Computed values

With DFT (r2SCAN), we obtain for Zr5Sn4 (P63/mcm) a volume of 22.3 A^3/atom. Calculations on Cu2InGaO4 (R-3m) with hybrid DFT (HSE06) yield a volume of 12.3 A^3/atom. With r2SCAN+rVV10, we obtain for calcium hydride fluoride (P42/mmc) a volume of 13.1 A^3/atom. With DFT (r2SCAN), we obtain for Li2B2TeSe3 (C2) a volume of 19.1 A^3/atom. With r2SCAN+D4, we obtain for zinc bromide (R-3m) a volume of 25.4 A^3/atom. In the lab, ZnBr2 (I41/acd) shows a volume of 29.42 Å³/atom (diffraction). Calculations on RaSCl6 (R-3m) with r2SCAN+rVV10 yield a volume of 25.7 A^3/atom. With DFT (r2SCAN), we obtain for Ag3P16I3 (Pmn21) a volume of 25.6 A^3/atom. With r2SCAN+rVV10, we obtain for Sc4AgC2I (P2/m) a volume of 17.9 A^3/atom.